Simulation summary

cubic lanthanum aluminium oxide [Pm$\bar{3}$m, no. 221], under uniaxial strain of +1.5% in the [110] direction; HSE06@PBE; calculated minimum vertical band gap: 5.146 eV; vs measured: unstrained LaAlO3 (perovskite, R-3c): band gap = 5.6 eV
ZrO$_{2}$ (zirconium(IV) oxide) [P4$_{2}$/nmc, no. 137], [001] axis strained by +2.4%, remaining dimensions unchanged; MACE-MPA-0 (machine-learned potential); E(ε) − E(0): 5.204 meV per atom; tension-positive uniaxial stress: 5.545 GPa
Cd$_{2}$SeTe$_{4}$Zn$_{3}$ [R3m, no. 160], 1 GPa; B3LYP; calculated minimum vertical band gap: 1.679 eV
Co$_{7}$Mo$_{3}$Nb$_{2}$Ta [R3m, no. 160]; DFT-PBEsol; electronic DOS in a window of about ±0.4 eV centered on the Fermi energy: 1.247 states/eV per atom; spin polarisation in the vicinity of the Fermi level: -0.50 %; maximum local spin moment: 0.127 Bohr magnetons
Sn3GeO8 [Cmmm], -3% uniaxial strain along [001]; WC; harmonic average of the effective mass of holes over crystal directions: 1.527 m_e
GeO$_{8}$SiSn$_{2}$ [Cmmm, no. 65]; MACE-MPA-0 (machine-learned potential); lowest q = 0 optical phonon frequency ν$_{opt}$ (minus sign if imaginary): 127.4 cm^-1
AlLa$_{2}$LuO$_{6}$ [C2/m, no. 12]; DFT-r2SCAN; lattice parameter along the a axis: 9.717 angstrom; length of lattice vector b: 5.616 angstrom; c-axis length: 5.674 angstrom; mass density: 7.493 g cm⁻³; average nearest-neighbor distance: 2.039 angstrom; β (conventional cell): 124.5 deg
AuLi$_{2}$Sn [F$\bar{4}$3m, no. 216]; DFT-r2SCAN; electronic DOS in a window of about ±0.2 eV centered on the Fermi energy: 0.245 states/eV per atom; mean magnitude of the group velocity on the Fermi surface: 10.85 10⁵ m/s
GeO$_{4}$Sn [Cmmm, no. 65]; PET-MAD-S 1.6 (machine-learned potential) (remark: without LO-TO splitting); highest-frequency Γ mode without LO–TO splitting: 803 cm^-1
GaN (gallium mononitride), two-dimensional structure; DFT-HSE06; EA: 2.68 eV
HfO$_{8}$SiTi$_{2}$ [Pmm2, no. 25]; MACE-MPA-0 (machine-learned potential) (remark: without LO-TO splitting); highest-frequency Γ mode without LO–TO splitting: 793 cm^-1
AlN$_{3}$Sc$_{2}$ [I$\bar{4}$m2, no. 119]; MACE-MPA-0 (machine-learned potential) (remark: doubtful: it relaxed to a cell whose proportions differ from the given one's by over 8%); C44: 79.09 GPa
Al$_{2}$As$_{3}$In$_{2}$P [Pmm2, no. 25]; DFT-PBE; atomic volume: 25.6 Å³/atom
VSe (vanadium(II) selenide) [Cmcm, no. 63], 2 GPa; DFT-PBEsol; atomic volume: 16.4 Å³/atom; vs measured: VSe (P63/mmc) at ambient pressure: volume = 16.59 Å³/atom (diffraction)
FeNiO$_{3}$ [R32, no. 155]; DFT-PBEsol (remark: doubtful: it includes the strain energy of another functional's geometry); formation energy from the elements: -1.11 eV atom⁻¹
GeSb$_{8}$Si$_{3}$Sn$_{2}$ [Pm, no. 6]; DFT-PBEsol; atomic volume: 30.3 Å³/atom